Calculated properties

Sn incorporated on the As sublattice in Ga3PAsSb (space group P-4m2) (sublattice concentration 1/4) was studied in DFT-PBEsol (remark: doubtful), where its substitution energy equals 1.2 eV.
A neutral missing Rh atom in Y2Rh3Si (space group P6_3/mmc) (36 atoms per supercell) was studied in DFT-r2SCAN, where its density of states within about 0.4 eV of the Fermi level equals 0.511 states/eV per atom.
Within r2SCAN+SOC, a neutral N interstitial in Nb2Ti3C5 (space group R-3m) (40-atom cell) is found to have a density of states within about 0.4 eV of the Fermi level of 0.271 states/eV per atom.
Within HSE12, Ni incorporated on the In sublattice (3-fold site) in In3Se4 (space group R-3m) (sublattice concentration 1/12) is found to have a largest spin moment on one atom of 1.573 μB.
Within DFT-r2SCAN, a thin film exposing the (110) face of Nb4Mo (thickness ≈ 10 Å, indexed as {310} in the underlying cubic cell, Ni substituted for the outermost Nb) is found to have a work function of 4.2 eV.
Within N12, Na substituting for Sn in Cu2HgSnTe4 (space group I-42m) (1 in 4) is found to have a calculated gap between filled and empty levels of 0.000 eV.
Within PBEsol+D3, the (10-11) surface of MgZn2N2 (space group P-3m1) (10.2 Å film) is found to have an ionization potential of 3.6 eV.
The (001) surface of La3Pt2Cu4 (space group C2/m) (8.0 Å film) was studied in DFT-HSE06, where its work function equals 3.1 eV.
Within DFT-r2SCAN, W3VS6Se2 (space group Imm2) is found to have a density of states within about 0.4 eV of the Fermi level of 0.295 states/eV per atom.
Within MACE-MPA-0 (machine-learned potential), a neutral missing Pu atom in C15 PuAl2 (24-atom supercell, Pu-rich conditions) is found to have a formation energy of 2.3 eV.
As measured, BaCuSeF (P4/nmm) has an ionisation energy of 5.17 eV (film, XPS/UPS). The (100) surface of BaCuSeF (space group P4/nmm) (8.3 Å film) was studied in DFT (LDA), where its ionization potential equals 3.8 eV.
Mg2ScSn3(010) (space group Cmmm) (21.4 Å thin film) was studied in DFT-r2SCAN, where its density of states within about 0.2 eV of the Fermi level equals 0.433 states/eV per atom.
Au incorporated on the Ni sublattice in Ni2GeO4 (space group Fd-3m) (sublattice concentration 1/8) was studied in r2SCAN+rVV10 (remark: doubtful: the moment doesn't fit the electron count, so bands are partly filled on this k-mesh), where its calculated gap between filled and empty levels equals 0.000 eV.
A neutral Y vacancy (next to 1 P, 2 Pt and 3 Se) in Y8Pt3PSe4 (space group R-3m) (32-atom cell, from the pure elements) was studied in DFT-HSE06 (remark: doubtful: it includes the strain energy of another functional's geometry), where its formation energy equals 2.9 eV.
As measured, La2Sn2O7 (Fd-3m) has a band gap of 4.3 eV (pyrochlore). Within DD-RSH-CAM, pyrochlore La2Sn2O7 is found to have a calculated widest gap near the Fermi level of 5.751 eV and a calculated gap between filled and empty levels of 5.751 eV.
A freestanding sheet of RhNbSe2Te2 (space group Pm) (1L) was studied in MVS (remark: doubtful), where its electron affinity equals 5.3 eV.
Within DFT-PBEsol, CaIrIn2(001) (space group Cmcm) (8.0 Å thin film) is found to have a density of states within about 0.2 eV of the Fermi level of 0.519 states/eV per atom.
The (110) surface of SrMgLaIn (space group P4mm) (13.9 Å film) was studied in rVV10 (remark: doubtful: it includes the strain energy of another functional's geometry), where its surface energy equals 0.7 J/m².
A sheet of Zr3S3Se2Te (space group Cm) (1 layer) was studied in rev-vdW-DF2 (remark: doubtful), where its work function equals 5.3 eV.
Within HISS, Fe incorporated on the Si sublattice (site 1 of 2) in y-Y2Si2O7 (sublattice concentration 1/8) is found to have a calculated widest gap near the Fermi level of 3.305 eV, a calculated gap between filled and empty levels of 3.305 eV, a net spin moment of the cell of 4 μB and a largest spin moment on one atom of 3.161 μB.
Within DFT (LDA), the (10-10) surface of ScIn2N3 (space group P-3m1) (5.6 Å film) is found to have a calculated band gap of 0.0 eV.
Within DFT-HSE06, Se incorporated on the S sublattice (next to 2 Hg and 2 Zn) in MgHg3Zn2S6 (space group Cm) (sublattice concentration 1/18) is found to have a calculated widest gap near the Fermi level of 1.776 eV and a calculated gap between filled and empty levels of 1.776 eV.
Ti2CrIr (space group P4/mmm) was studied in DFT-PBEsol, where its formation energy equals -0.5 eV per atom.
A neutral missing N atom in Ti4SnBiN2 (space group P-6m2) (32 atoms per supercell) was studied in DFT (LDA), where its density of states within about 0.4 eV of the Fermi level equals 0.683 states/eV per atom.
Ta2AuAl(110) (space group P4/mmm) (6.0 Å thin film) was studied in DFT-HSE06, where its density of states within about 0.2 eV of the Fermi level equals 0.474 states/eV per atom.
Within DFT-PBEsol, B3NPAs(010) (space group Cm) (7.4 Å thin film) is found to have a surface energy of 0.1 J/m².
Within DFT (LDA), a sheet of PbGeI4 (space group C2/m) (2 layers) is found to have an electron affinity of 4.3 eV.
Within OFR2, the (110) surface of TaPtCuZn (space group F-43m) (13.0 Å film) is found to have a work function of 4.6 eV.
Fe substituting for Ni (site 1 of 2) in Ti6Ni7Al16 (space group Fm-3m) (1 in 7) was studied in DFT (LDA) (remark: doubtful: it includes the strain energy of another functional's geometry), where its substitution energy equals 0.5 eV.
Rb2NbO3F(100) (space group I4mm) (4.0 Å thin film) was studied in DFT (LDA), where its electron affinity equals 0.7 eV.
Within DFT-PBEsol, Y2SiSe(11-20) (space group R-3m) (10.1 Å thin film) is found to have a surface energy of 1.4 J/m².
Within PBEsol+D3, a neutral Lu-on-Sr antisite defect in SrLu2O4 (space group Cmcm) (28 atoms per supercell) is found to have a calculated widest gap near the Fermi level of 2.688 eV and a calculated gap between filled and empty levels of 0.000 eV.